Calculated properties

1. Ba2Ga2Al2Se7S in Cm: PET-OMAD-S+D3(BJ) (machine-learned potential) atomic volume 26 Å^3/atom
2. BaSrSi4 in P2/m: r2SCAN atomic volume 25 Å^3/atom
3. TiAgAl2 intermetallic in P4mm: PET-OMat-S (machine-learned potential) atomic volume 17 Å^3/atom
4. Zr2Co2Ni intermetallic in Immm: PET-OMat-S (machine-learned potential) atomic volume 15 Å^3/atom
5. GaSnTe in C2/m: r2SCAN+D3(BJ) atomic volume 32 Å^3/atom
6. Ir7NiSnGe3 in Cm: PBEsol atomic volume 14 Å^3/atom
7. Rb2CaZn2Se3S in Cm: LDA atomic volume 25 Å^3/atom
8. hafnium tantalum boride HfTaB4 in P6/mmm: SevenNet-l3i5 (machine-learned potential) atomic volume 10 Å^3/atom
9. lanthanum disilicate in P43212: r2SCAN atomic volume 14 Å^3/atom [observed: La2Si2O7 (P-1): volume = 13.17 Å³/atom (diffraction)]
10. Pt4Mg5Ga intermetallic in C2/m: HSE06 atomic volume 18 Å^3/atom
11. sodium platinum oxide Na4PtO4 in I4/m: HSE06 atomic volume 13 Å^3/atom
12. Fe3Al4 intermetallic in C2/m: PET-OMat-S (machine-learned potential) atomic volume 13 Å^3/atom
13. Nb4Ru4CN3 in I4mm: r2SCAN atomic volume 12 Å^3/atom
14. cesium zinc arsenide CsZnAs in C2/m: PET-OMat-S (machine-learned potential) atomic volume 34 Å^3/atom
15. MgZrSb2 in P-3m1: r2SCAN atomic volume 26 Å^3/atom
16. Sc2SbSe in Pnma: PBEsol atomic volume 23 Å^3/atom
17. strontium orthogermanate in I4/mmm: PBEsol atomic volume 13 Å^3/atom
18. magnesium hafnium zirconium nitride MgHfZr3N5 in Cm: PBEsol atomic volume 11 Å^3/atom
19. Fe2CuCo2Pt4 intermetallic in C2/m: PBEsol atomic volume 13 Å^3/atom
20. Cs6K4CuAgSb4 in P2/m: PBEsol atomic volume 39 Å^3/atom
21. copper titanium telluride Cu4TiTe4 in I-42m: HSE06 atomic volume 24 Å^3/atom
22. Ba2Sr2PdAu3 intermetallic in Pmm2: PBEsol atomic volume 30 Å^3/atom
23. Mn2FeNi intermetallic in I-4m2: MEAM (force field) atomic volume 12 Å^3/atom
24. Ti3SiGe5 in C2: HISS atomic volume 15 Å^3/atom
25. La2Ir2Al3 intermetallic in C2/m: vdW-DF3-opt1 atomic volume 21 Å^3/atom
26. Nb3TeCl7 in P-3m1: rVV10 atomic volume 24 Å^3/atom
27. ordered MgSe0.5Te0.5 in R-3m: CHGNet 0.3.0 (machine-learned potential) atomic volume 24 Å^3/atom
28. ordered Hf0.5Ti0.5N in C2/m: PET-OMat-S (machine-learned potential) atomic volume 11 Å^3/atom
29. Rh2CuAl8 intermetallic in C2/m: r2SCAN atomic volume 15 Å^3/atom
30. UNiPt4 intermetallic in F-43m: MACE-MPA-0 (machine-learned potential) atomic volume 17 Å^3/atom
31. GaAlN2 in Cm: PBEsol atomic volume 11 Å^3/atom
32. Sr2OTe in Cmcm: r2SCAN atomic volume 29 Å^3/atom